According to DFT-r2SCAN, Sr2Pt4In3Ge [P-4m2] has a cell volume per atom of 23 Å3/atom.
At the r²SCAN+rVV10 level, Fr2SiAs2 [Ibam] shows a cell volume per atom of 36 Å3/atom.
According to DFT-r2SCAN, Ca2RhIn8 [P4/mmm] has a cell volume per atom of 24 Å3/atom.
According to r²SCAN+rVV10, CsSrBiBr6 [P312] has a cell volume per atom of 42 Å3/atom.
According to r²SCAN+U, Mn2O(PO4) [Pnnm] has a cell volume per atom of 13 Å3/atom.
At the DFT-r2SCAN level, Sc3Sn5 [Fddd] shows a cell volume per atom of 25 Å3/atom.
According to r²SCAN+rVV10, CsKSnS3 [C2/m] has a cell volume per atom of 32 Å3/atom.
According to DFT-r2SCAN, Ca5MgNi4 [C2/m] has a cell volume per atom of 25 Å3/atom.
According to DFT-r2SCAN, NbPd8Al2 [C2/m] has a cell volume per atom of 15 Å3/atom.
According to DFT-r2SCAN, La4PdZn [F-43m] has a cell volume per atom of 30 Å3/atom.
At the r²SCAN+rVV10 level, PbO [Fmm2] shows a cell volume per atom of 21 Å3/atom. As measured, PbO (P4/nmm) has a volume of 19.83 Å³/atom (295 K, diffraction).
According to r²SCAN+rVV10, K2YBiTe4 [P2/m] has a cell volume per atom of 36 Å3/atom.
According to DFT-r2SCAN, Ba4Mg3Ag2 [C2/m] has a cell volume per atom of 38 Å3/atom.
According to r²SCAN+rVV10, Rb2HgPtBr6 [Fm-3m] has a cell volume per atom of 32 Å3/atom.
At the r²SCAN+rVV10 level, Rb2K2BeAs2 [R-3m] shows a cell volume per atom of 36 Å3/atom.
According to r²SCAN+rVV10, Ba6S5F [C2/m] has a cell volume per atom of 31 Å3/atom.
According to DFT-r2SCAN, Sr3Pd2Al9 [Immm] has a cell volume per atom of 21 Å3/atom.
At the r²SCAN+rVV10 level, Cs6AgI5 [C2/m] shows a cell volume per atom of 56 Å3/atom.
At the DFT-r2SCAN level, Li3Ag2NpS6 [C2/m] shows a cell volume per atom of 19 Å3/atom.
At the DFT-r2SCAN level, VMnAl2 [F-43m] shows a cell volume per atom of 14 Å3/atom.
At the DFT-r2SCAN level, Rb2PaMoO6 [I4/mmm] shows a cell volume per atom of 15 Å3/atom.
According to r²SCAN+U, CsV3O(PO4)(P2O7)2 [Cm] has a cell volume per atom of 14 Å3/atom.
At the DFT-r2SCAN level, Co7Ni5 [Pmm2] shows a cell volume per atom of 11 Å3/atom.
At the DFT-r2SCAN level, LaPdZn2In [Imm2] shows a cell volume per atom of 21 Å3/atom.
According to r²SCAN+U, Lu2CuGe4O12 [P-1] has a cell volume per atom of 13 Å3/atom.
According to r²SCAN+rVV10, Tl3Y2USe6 [C2/m] has a cell volume per atom of 29 Å3/atom.
At the r²SCAN+rVV10 level, SrYAuTe3 [Pnma] shows a cell volume per atom of 31 Å3/atom.
According to DFT-r2SCAN, NiRhSe6 [P-1] has a cell volume per atom of 23 Å3/atom.
At the DFT-r2SCAN level, HfZrRh [Cmcm] shows a cell volume per atom of 19 Å3/atom.
At the DFT-r2SCAN level, Zr6CoPd [I4/mmm] shows a cell volume per atom of 20 Å3/atom.
According to r²SCAN+rVV10, YbGeBr4 [P2/m] has a cell volume per atom of 30 Å3/atom.
According to DFT-r2SCAN, NiPtZn2 [Pmmn] has a cell volume per atom of 13 Å3/atom.